Computed values

Within WC, HfSnO₄ (Cmmm, orthorhombic) (remark: without LO-TO splitting) is found to have a highest-frequency Γ mode without LO–TO splitting of 757 cm⁻¹.
Within PET-MAD-S 1.6 (machine-learned potential), rock salt zirconium nitride (biaxially strained by -1.2% in the (001) plane) (remark: without LO-TO splitting) is found to have a highest-frequency Γ mode without LO–TO splitting of 505 cm⁻¹.
Within PET-MAD-S 1.6 (machine-learned potential), NaCsGeF₆ (F4̄3m, cubic) (remark: without LO-TO splitting) is found to have a highest-frequency Γ mode without LO–TO splitting of 582 cm⁻¹.
ordered CdS₀.₅Se₀.₅ (P4/mmm, tetragonal) ([001] axis strained by +1.6%, remaining dimensions unchanged) was studied in MACE-MPA-0 (machine-learned potential) (remark: without LO-TO splitting), where its highest-frequency Γ mode without LO–TO splitting equals 171 cm⁻¹.
AgBiF₄ (Cmmm, orthorhombic) was studied in RPBE (remark: without LO-TO splitting), where its highest-frequency Γ mode without LO–TO splitting equals 420 cm⁻¹.
Within PET-MAD-S 1.6+D3(BJ) (machine-learned potential), cinnabar (mercury sulfide) (under biaxial strain of -2.25% in the (101̄0) plane, other dimensions fixed) (remark: without LO-TO splitting) is found to have a highest-frequency Γ mode without LO–TO splitting of 340 cm⁻¹. When unstrained HgS (P3121) is measured, the highest zone-centre phonon is 342 cm⁻¹ (Raman and infrared spectroscopy).
LiRuIn₂ (Fm3̄m, cubic) (biaxially strained by +1.5% in the (110) plane) was studied in DFT (PBE) (remark: doubtful: the differences between the cells may be largely numerical noise or rounding; without LO-TO splitting), where its highest-frequency Γ mode without LO–TO splitting equals 349 cm⁻¹.
Within PBE+D2, cubic rubidium telluride (remark: without LO-TO splitting) is found to have a highest-frequency Γ mode without LO–TO splitting of 106 cm⁻¹.